Calculated properties

formula & symmetry & system & functional & remark & result & measured \\
\hline
CaF2 & Fm-3m & O substituting for F, 1 in 16 & optB88-vdW & doubtful: it includes the strain energy of another functional's geometry & energy of substitution 4.5 eV & - \\
ZnSiN$_2$ & P3m1, No. 156 & (11$\bar{2}$0) slab, 6.2 Å thick film & PBE & - & average distance from each atom to its closest neighbor 1.767 Å; vertical distance between the film's topmost and bottommost nuclei 5.192 Å; smallest interatomic separation 1.649 Å & - \\
YNbO$_4$ (yttrium niobium oxide) & P2$_1$, No. 4 & (100) slab, 10.2 Å thick film & PBEsol & - & calculated direct band gap 2.717 eV & bulk YNbO4 (C2/c): band gap = 4.1 eV \\
BaTe2 & I4/mcm & Cs substituting for Ba, 12.5% Cs & r²SCAN & - & unit-cell edge length a 7.213 Å; unit-cell parameter c 9.302 Å; doped-site bond distance d$_{avg}$, averaged over the 8 nearest neighbours 3.772 Å; change in cell volume per atom 2.048 % & - \\
Ca1 Mg1 Mo1 O8 W1 & I-4 & - & RPBE & doubtful: it includes the strain energy of another functional's geometry & Ca$_2$WMoO$_8$–Mg$_2$WMoO$_8$ mixing energy (C2 endmembers as reference) 59.67 meV atom⁻¹ & - \\
ordered GaTe$_{0.5}$S$_{0.5}$ & - & two-dimensional (2D) nanosheet & PBE & doubtful & electron affinity χ 4.1 eV & - \\
TaWSe$_4$ (tantalum tungsten selenide) & - & two-dimensional (2D) nanosheet & PBE & - & unit-cell edge length a 3.406 Å; unit-cell parameter b 5.904 Å; z$_{max}$ − z$_{min}$ of the atomic positions 3.382 Å & - \\
PtPdSi$_2$ (platinum palladium silicide) & Pmn2$_1$, No. 31 & (100) slab, 7.1 Å thick film & PBE & doubtful: it includes the strain energy of another functional's geometry & γ$_{surf}$ 1.5 J m-2 & - \\
ordered Hg$_{0.375}$Zn$_{0.625}$Se & Pm, No. 6 & arsenic replacing selenium (AsSe) (site 5 of 8), doped with 12.5% arsenic & PBE & - & unit-cell edge length a 7.287 Å; unit-cell parameter b 4.113 Å; unit-cell parameter c 14.07 Å; doped-site bond distance d$_{avg}$, averaged over the 4 nearest neighbours 2.537 Å; change in cell volume per atom -0.634 % & - \\
wolframite TaInO$_4$ & P2/c, No. 13 & - & PW91 & - & mean atomic volume 13 Å³ per atom & volume = 11.98 Å³/atom (diffraction) \\
HfCoNiSi$_2$ (hafnium cobalt nickel silicide) & I$\bar{4}$m2, No. 119 & (100) slab, 5.5 Å thick film & PBE+rVV10L & - & vacuum work function 4.7 eV & - \\
SiGe$_3$N$_4$O$_2$ & P1, No. 1 & - & WC & doubtful: it includes the strain energy of another functional's geometry & enthalpy of formation -0.8 eV atom⁻¹ & - \\
Au-Zr compound AuZr$_2$ & I4/mmm, No. 139 & (001) slab, 11.4 Å thick film & LDA & - & γ$_{surf}$ 2.5 J m-2 & - \\
TiPdSi2 & P21/m & - & PBE & doubtful: it includes the strain energy of another functional's geometry & enthalpy of formation -0.5 eV atom⁻¹ & - \\
hexagonal close-packed Ti & - & neutral titanium interstitial ($\mathrm{Ti_{i}}$), 36-atom simulation cell, with respect to the elemental phases & r²SCAN & doubtful: it includes the strain energy of another functional's geometry & formation energy 2.8 eV & - \\
ordered AlP$_{0.5}$As$_{0.5}$ & R3m, No. 160 & neutral aluminum monovacancy (VAl) (next to 3 As and 1 P), 28-atom simulation cell, with respect to the elemental phases & PET-OMat-S (machine-learned potential) & - & formation energy 4.2 eV & - \\
SrBa$_3$Li$_2$Na$_2$H$_{12}$ & P$\bar{4}$m2, No. 115 & magnesium replacing lithium (MgLi), substituted fraction x = 1/4 & PBE & - & unit-cell edge length a 5.830 Å; unit-cell parameter c 8.229 Å; doped-site bond distance d$_{avg}$, averaged over the 6 nearest neighbours 1.934 Å; change in cell volume per atom 2.056 % & - \\
ZrTa$_2$C$_3$ (zirconium tantalum carbide) & P$\bar{3}$m1, No. 164 & neutral tantalum monovacancy (VTa), 24 atoms per supercell & r²SCAN & - & density of states within about 0.4 eV of the Fermi energy 0.222 states/eV per atom & - \\
GaBNP & R3m, No. 160 & (11$\bar{2}$0) slab, 4.8 Å thick film & HSE06@PBE & - & calculated direct band gap 1.372 eV & - \\
ordered W$_{0.5}$Mo$_{0.5}$Si$_2$ & - & (010)-oriented film, t$_{film}$ ≈ 8 Å, surface ∥ parent {001}_tet, Ge replacing the outermost Si & PBEsol & doubtful & density of states within about 0.2 eV of the Fermi energy 0.588 states/eV per atom & - \\
CdSb (cadmium antimonide) & Pbca, No. 61 & aluminum replacing cadmium (AlCd), doped with 12.5% aluminum & r²SCAN & - & unit-cell edge length a 6.477 Å; unit-cell parameter b 8.325 Å; unit-cell parameter c 8.666 Å; doped-site bond distance d$_{avg}$, averaged over the 5 nearest neighbours 2.863 Å; change in cell volume per atom -0.709 % & - \\
PbSnSSe & R3m & (11-20) surface, 8.5 Å film & optB88-vdW & - & E$_{vac}$ − E$_{VBM}$ 4.8 eV & - \\
InGaSe$_3$ (indium gallium selenide) & R32, No. 155 & zinc replacing gallium (ZnGa), substituted fraction x = 1/6 & LDA & - & density of states within about 0.4 eV of the Fermi energy 0.463 states/eV per atom & - \\
ordered In$_{0.5}$Al$_{0.5}$N & Cm, No. 8 & neutral hydrogen interstitial ($\mathrm{H_{i}}$), +1% biaxial strain in the (10$\bar{1}$0) plane of the ordered structure, 32-atom supercell & PBEsol & - & largest displacement magnitude among host-lattice atoms 0.226 Å & - \\
WS2 & P63/mmc & sheet, 1 layer & PBE+D3(BJ) & - & cleavage energy E$_{cl}$ 0.6 J m-2 & - \\
WSSe & P$\bar{3}$m1, No. 164 & two-dimensional (2D) nanosheet, 2-layer stack & PBE0@PBE & - & calculated bandgap energy 2.4 eV & WSSe (P3m1): optical gap = 1.9 eV (film, 1 layer, 0 K, photoluminescence) \\
K$_2$MnV$_2$O$_7$ (potassium manganese vanadium oxide) & P$\bar{4}$2$_1$m, No. 113 & titanium replacing vanadium ($\mathrm{Ti_{V}}$), substituted fraction x = 1/4 & HSE06 & doubtful & calculated maximum gap around the Fermi energy 1.552 eV & - \\
Si$_2$N$_2$O & Cmc2$_1$, No. 36 & - & HSE06@PBE & - & calculated bandgap energy 6.4 eV & - \\
Ni-Al compound NiAl & R$\bar{3}$m, No. 166 & manganese replacing nickel (MnNi), substituted fraction x = 1/16 & r²SCAN & - & energy of substitution 0.5 eV & - \\
AgBiS2 & R-3m & (11-20) surface, 8.3 Å film & PBEsol+D3(BJ) & - & calculated direct band gap 1.722 eV & - \\
BiScSn$_2$Sb$_2$Te$_8$ & - & two-dimensional (2D) nanosheet & PBE & - & calculated bandgap energy 0.8 eV & - \\
Pb$_3$S$_2$Se & P$\bar{3}$m1, No. 164 & arsenic replacing sulfur (AsS), substituted fraction x = 1/8 & optB88-vdW & doubtful & energy of substitution 2.0 eV & - \\